We ran r²SCAN on Sr2MoRhO6 [R-3] and found that its atomic volume is 12.5 Å^3/atom.

We ran r²SCAN on CaO₂ [Fm3̄m, cubic] and found that its atomic volume is 13.7 Å^3/atom.

When AlBN₂ [R3m, rhombohedral] is calculated with SCAN, the atomic volume is 8.2 Å^3/atom.

We ran MACE-MPA-0 (machine-learned potential) on TlGaO₂ [Ima2, orthorhombic] and found that its atomic volume is 16.6 Å^3/atom.

When ordered Hf₀.₅Ti₀.₅Se₂ [C2/m, monoclinic] is calculated with r2SCAN+D3(BJ), the atomic volume is 23.5 Å^3/atom.

When Tl₂MnSnTe₄ [I4̄2m, tetragonal] (under biaxial strain of -2% in the (001) plane) is calculated with MACE-MPA-0 (machine-learned potential), the atomic volume is 33.3 Å^3/atom. When unstrained Tl2MnSnTe4 (I-42m) is measured, the volume is 31.72 Å³/atom (175 K, diffraction).

We ran PBEsol+D3 on Sb2SSeTe [C2/m] (-1% biaxial strain in the (100) plane) and found that its atomic volume is 26.4 Å^3/atom.

When Fe₃B [I4̄2m, tetragonal] (under biaxial strain of -1.2% in the (100) plane) is calculated with GGA-PBEsol, the atomic volume is 9.1 Å^3/atom.